DFT results

Within r²SCAN, KBiMgF₆ in #163 is found to have a ΔH_f of -3.05 eV atom⁻¹.
Hf6RhAs2 in P-62m was studied in r²SCAN, where its ΔH_f equals -0.80 eV atom⁻¹.
Within r²SCAN, CaAuZn₃ in #107 is found to have a ΔH_f of -0.41 eV atom⁻¹.
Within r²SCAN, Fe₂Rh₅ZnB₂ in #127 is found to have a ΔH_f of -0.36 eV atom⁻¹.
Zr₃Ag in #223 was studied in r²SCAN, where its ΔH_f equals -0.01 eV atom⁻¹.
Sr₂Zn₂In in #65 was studied in r²SCAN, where its ΔH_f equals -0.35 eV atom⁻¹.
cubic double perovskite Ba₂HoOsO₆ was studied in r²SCAN, where its ΔH_f equals -2.80 eV atom⁻¹.
NiRh2In3 in P-3m1 was studied in r²SCAN, where its ΔH_f equals -0.36 eV atom⁻¹.
Within r²SCAN, Sc₄Mg in #87 is found to have a ΔH_f of 0.05 eV atom⁻¹.
Within r2SCAN+U, Sr₁₈Ni₁₃O₄₂ in #1 is found to have a ΔH_f of -2.05 eV atom⁻¹.
Within r²SCAN, CaGeO₃ (calcium metagermanate) in #2 is found to have a ΔH_f of -2.52 eV atom⁻¹. When CaGeO3 (P-1) is measured, the formation enthalpy is -1280 kJ/mol (298 K, thermochemical tables).
Co₆ZnGa₅ in #65 was studied in r²SCAN, where its ΔH_f equals -0.16 eV atom⁻¹.
NaAc4AuO8 in Cmmm was studied in r²SCAN, where its ΔH_f equals -2.91 eV atom⁻¹.
Within r²SCAN, Y₁₀Ge₃Se₇ in #12 is found to have a ΔH_f of -1.85 eV atom⁻¹.
Ba₂Sr₉Ca in #123 was studied in r²SCAN, where its ΔH_f equals 0.01 eV atom⁻¹.
Sr₂Pt₂Cd in #71 was studied in r²SCAN, where its ΔH_f equals -0.81 eV atom⁻¹.
CaZnSi₃O₈ in #2 was studied in r²SCAN, where its ΔH_f equals -2.91 eV atom⁻¹.
Sr₂ErCu₂GaO₇ in #46 was studied in r2SCAN+U, where its ΔH_f equals -2.45 eV atom⁻¹.
Within r²SCAN, TiPd3Au4 in Immm is found to have a ΔH_f of -0.35 eV atom⁻¹.
CaYAuZn in #216 was studied in r²SCAN, where its ΔH_f equals -0.58 eV atom⁻¹.
Within r²SCAN, Ti₂Ta₃Ge₃ in #193 is found to have a ΔH_f of -0.52 eV atom⁻¹.
Within r²SCAN, NbPdPt₆ in #69 is found to have a ΔH_f of -0.39 eV atom⁻¹.
Within r2SCAN+rVV10, La₃Mg₂Bi₆ in #12 is found to have a ΔH_f of -0.83 eV atom⁻¹.
Within r²SCAN, Nb3As in P42/n is found to have a ΔH_f of -0.51 eV atom⁻¹.